Calculated properties

TiSi (titanium monosilicide) [Cmmm, orthorhombic], (100) surface plane, d$_{slab}$ = 9.0 Å; DFT (LDA); vacuum work function: 4.1 eV
LuNi$_2$B$_2$C (lutetium nickel borocarbide) [I4/mmm, tetragonal], (100) surface plane, d$_{slab}$ = 3.4 Å; MS2; vacuum work function: 4.6 eV
ordered HfGe$_{0.5}$Si$_{1.5}$ [C2, monoclinic], (100) surface plane, d$_{slab}$ = 8.8 Å; DFT-PBE; vacuum work function: 4.0 eV
CsCl-type FeCo, (110) surface plane, d$_{slab}$ = 5.9 Å; vdW-DF; vacuum work function: 4.5 eV
NbTiN$_2$ [I4$_1$/amd, tetragonal], (001) surface plane, d$_{slab}$ = 10.7 Å; DFT-PBEsol; vacuum work function: 3.1 eV
Au [Im-3m], (111) surface, 3.7 Å film; DFT-PBE; vacuum work function: 5.0 eV [measured: Au (Fm-3m): work function = 5.31 eV ((111) face)]
Ba3Sr [Fm-3m], (110) surface, 10.3 Å film; rSCAN; vacuum work function: 2.6 eV
TaW3 [Fm-3m], (110) surface, 6.7 Å film; DFT-PBEsol; vacuum work function: 4.9 eV
GeO2, (001) film, about 9 Å thick, with S for the outermost O; rev-vdW-DF2; vacuum work function: 4.8 eV
Al [Fm-3m], (111) surface, 16.2 Å film; DFT (LDA); vacuum work function: 4.2 eV [measured: work function = 4.3 eV (single crystal, (111) face)]
L12 MnNi$_3$ [Pm$\bar{3}$m, cubic], (111) surface plane, d$_{slab}$ = 6.1 Å; DFT-PBE; vacuum work function: 4.8 eV
BeAu [P2$_1$3, cubic], (001) surface plane, d$_{slab}$ = 4.7 Å; DFT-PBE; vacuum work function: 4.9 eV
LiCoAs [P4/nmm], (001) surface, 6.1 Å film; DFT (LDA) (remark: doubtful); vacuum work function: 3.2 eV
TiNiCdTe$_4$, two-dimensional crystal; DFT-PBE (remark: doubtful); vacuum work function: 4.6 eV
1T-tantalum(IV) sulfide [P$\bar{3}$m1, trigonal], two-dimensional crystal, 2 layers thick; PBE+D3(BJ); vacuum work function: 5.1 eV [measured: TaS2 (P-3m1): work function = 5.2 eV]
MnP-type nickel monogermanide, (001) surface plane, d$_{slab}$ = 11.5 Å; DFT-r2SCAN; vacuum work function: 4.5 eV